Calculated properties

Formula & Space group & Case & Functional & Result & measured \\
\hline
M'-yttrium tantalate & - & (100)-plane biaxial strain: +3% & PBEsol & a 5.003 Å; b lattice parameter 5.585 Å; cell parameter along the c axis 5.445 Å; D$_{calc}$ 7.340 g/cc; avg. NN distance r$_{NN}$ 1.987 Å; min. O–1NN distance 1.879 Å & YTaO4 (M' monoclinic, P2/c): density 7.55 g/cm³ (lightly doped phosphor); YTaO4 (P2/c): a = 5.11, c = 5.292 Å (XRD, on the paper's own axes) \\
Cs4Au6S5 & P31m & -0.5% uniaxial strain along [11-20] & PBEsol & a 10.22 Å; cell parameter along the c axis 5.330 Å; D$_{calc}$ 6.482 g/cc; avg. NN distance r$_{NN}$ 2.620 Å; min. Cs–1NN distance 3.482 Å; maximum distance from Cs to its first-shell neighbors 4.438 Å & unstrained Cs4Au6S5 (P31m): a = 10.243, c = 5.29 Å (diffraction) \\
ordered PtSi$_{0.25}$Ge$_{0.75}$ & Pm, #6 & (010)-plane biaxial strain: +0.5% & PBEsol & a 5.737 Å; b lattice parameter 3.647 Å; cell parameter along the c axis 6.087 Å; D$_{calc}$ 13.38 g/cc; avg. NN distance r$_{NN}$ 2.468 Å; min. Si–1NN distance 2.403 Å & - \\
Cd2SeS & P-4m2 & +1.5% biaxial strain in the (001) plane & PBE & a 4.341 Å; cell parameter along the c axis 5.922 Å; D$_{calc}$ 4.997 g/cc; avg. NN distance r$_{NN}$ 2.608 Å; min. Se–1NN distance 2.669 Å; maximum distance from Se to its first-shell neighbors 2.669 Å & - \\
ordered Ga$_{0.5}$Al$_{0.5}$Sb & P3m1, #156 & -0.75% strain applied along the [11-20] axis & PBEsol & a 4.328 Å; cell parameter along the c axis 21.43 Å; D$_{calc}$ 4.902 g/cc; avg. NN distance r$_{NN}$ 2.649 Å; min. Al–1NN distance 2.652 Å; maximum distance from Al to its first-shell neighbors 2.680 Å & - \\
open-framework silicon (Si24) & - & P = 6 GPa & PBE & a 3.763 Å; b lattice parameter 10.57 Å; cell parameter along the c axis 12.41 Å; D$_{calc}$ 2.268 g/cc; avg. NN distance r$_{NN}$ 2.300 Å; min. Si–1NN distance 2.297 Å & Si (Cmcm): a = 3.818, b = 10.692, c = 12.637 Å (powder X-ray diffraction, on the paper's own axes); Si (Si24, Cmcm) at ambient pressure: density 2.163 g/cm³ \\
ZrSnGe$_4$Si$_2$O$_{16}$ & Cm, #8 & -1.6% strain applied along the [001] axis & r2SCAN & a 8.946 Å; b lattice parameter 5.854 Å; cell parameter along the c axis 9.832 Å; D$_{calc}$ 5.833 g/cc; avg. NN distance r$_{NN}$ 1.857 Å; min. Zr–1NN distance 2.011 Å & - \\
β-yttrium disilicate & C2/m, #12 & - & PBE & a 6.918 Å; b lattice parameter 9.058 Å; cell parameter along the c axis 4.791 Å; D$_{calc}$ 3.913 g/cc; avg. NN distance r$_{NN}$ 1.762 Å; lattice parameter β (conventional cell) 102.0 deg & a = 6.873, b = 8.97, c = 4.718 Å (298 K, on the paper's own axes), density 4.05 g/cm³ (keiviite, monoclinic, thortveitite group) \\
AuCuSn$_2$ & P3m1, #156 & -2% strain applied along the [0001] axis & r2SCAN & a 4.279 Å; cell parameter along the c axis 15.56 Å; D$_{calc}$ 10.06 g/cc; avg. NN distance r$_{NN}$ 2.639 Å; min. Sn–1NN distance 2.739 Å; maximum distance from Sn to its first-shell neighbors 2.844 Å & - \\
ordered Ge$_{1.5}$Si$_{1.5}$N$_4$ & P-6, #174 & - & PBEsol & a 7.864 Å; cell parameter along the c axis 3.006 Å; D$_{calc}$ 4.272 g/cc; avg. NN distance r$_{NN}$ 1.772 Å; min. Ge–1NN distance 1.833 Å; maximum distance from Ge to its first-shell neighbors 1.866 Å & - \\
orthorhombic TiNiSi & Pnma & - & PBEsol & a 6.092 Å; b lattice parameter 3.627 Å; cell parameter along the c axis 6.952 Å; D$_{calc}$ 5.822 g/cc; avg. NN distance r$_{NN}$ 2.375 Å; min. Si–1NN distance 2.283 Å & a = 6.139 Å (powder, Guinier X-ray diffraction, on the paper's own axes) \\
Sn$_7$Si$_5$ & P3m1, #156 & P = 0.5 GPa & PBEsol & a 4.234 Å; cell parameter along the c axis 21.42 Å; D$_{calc}$ 4.852 g/cc; avg. NN distance r$_{NN}$ 2.581 Å; min. Sn–1NN distance 2.592 Å; maximum distance from Sn to its first-shell neighbors 2.776 Å & - \\
MgCoO$_2$ & P4/mmm, #123 & - & PBEsol & a 3.674 Å; cell parameter along the c axis 2.827 Å; D$_{calc}$ 5.015 g/cc; avg. NN distance r$_{NN}$ 1.957 Å & - \\
Sb$_2$Te$_3$ (antimony telluride) & R-3m, #166 & P = 1.5 GPa & PBE+D3(BJ) & a 4.234 Å; cell parameter along the c axis 29.44 Å; D$_{calc}$ 6.825 g/cc; avg. NN distance r$_{NN}$ 3.016 Å; min. Sb–1NN distance 2.988 Å; maximum distance from Sb to its first-shell neighbors 3.126 Å & Sb2Te3 (rhombohedral, R-3m) at ambient pressure: density 6.52 g/cm³ (298 K); Sb2Te3 (trigonal, R-3m) at ambient pressure: a = 4.252 Å \\
Nb$_2$O$_5$ (niobium pentoxide) & Pmmn, #59 & (010)-plane biaxial strain: +1.5% & r2SCAN & a 3.878 Å; b lattice parameter 12.78 Å; cell parameter along the c axis 4.029 Å; D$_{calc}$ 4.422 g/cc; avg. NN distance r$_{NN}$ 1.858 Å; min. O–1NN distance 1.771 Å & unstrained Nb2O5 (phase not stated): density 4.55 g/cm³ \\
ordered RuGe$_{0.5}$Si$_{0.5}$ & P2$_1$, #4 & +0.8% strain applied along the [010] axis & PBE & a 4.795 Å; b lattice parameter 4.855 Å; cell parameter along the c axis 4.810 Å; D$_{calc}$ 8.986 g/cc; avg. NN distance r$_{NN}$ 2.431 Å; min. Ru–1NN distance 2.416 Å & - \\